Computed values

Crystal; Space group; Functional; Result; expt.
SrLuPt2P2; #164; r2SCAN; "width of the hyperbolic energy window 0.50 eV; chroma 12; lightness in CIE L*a*b* colour space 72; red–green coordinate a* 2; CIE 1976 colour parameter b* 12; lowest principal plasma energy 0.51 eV"; -
Mg2Ir5GaB2; #127; r2SCAN; net spin moment 0.0 μB/atom; -
CuTe; #63; r2SCAN; average volume per atom 25 Å³/atom; CuTe (Pmmn): volume = 22.45 Å³/atom (diffraction)
NaCd2AlO4; #121; r2SCAN; average volume per atom 14 Å³/atom; -
SrCaTi2O6; #40; r2SCAN+rVV10; average volume per atom 12 Å³/atom; -
HoBO3; #15; r2SCAN; average volume per atom 11 Å³/atom; -
NaCu4P2; #136; r2SCAN; formation energy -0.2 eV atom⁻¹; -
BaSr2Ca; #123; r2SCAN; average volume per atom 55 Å³/atom; -